Simulation summary

ordered ZnS$_{0.6}$Se$_{0.4}$ (11$\bar{2}$0) (space group R3m, #160), 5.8 Å thin film by PBEsol → valence band maximum below the vacuum level 6.01 eV
BiSbTe3 (space group R-3m), sheet, 3 layers by revPBE+D3(BJ) (remark: doubtful) → valence band maximum below the vacuum level 4.60 eV
2H-tungsten telluride (space group P6$_{3}$/mmc, #194), 2D sheet, 3 layers thick by PBE → valence band maximum below the vacuum level 4.55 eV
Sn$_{3}$PbO$_{4}$ (space group Amm2, #38), 2D sheet, 2 layers thick by PBE+D3(BJ) (remark: doubtful) → valence band maximum below the vacuum level 3.74 eV
ordered Ga$_{0.5}$Al$_{0.5}$N, slab model of the (11$\bar{2}$0) surface, thickness: approx. 8 Å by PW91 → valence band maximum below the vacuum level 5.74 eV
CoCl2 (space group P-3m1), sheet, 1 layer by TPSS → valence band maximum below the vacuum level 6.58 eV
3R-molybdenum(IV) sulfide, 2D sheet, 3 layers thick by PBE+D3(BJ) (remark: doubtful) → valence band maximum below the vacuum level 5.32 eV [expt.: MoS2 (2H monolayer, P63/mmc): ionisation energy = 6.02 eV (monolayer, UPS)]
ordered Mg$_{0.5}$Cd$_{0.5}$I$_{2}$ (space group C2/m, #12), 2D sheet, 1 monolayer by PBE+D3(BJ) → valence band maximum below the vacuum level 6.26 eV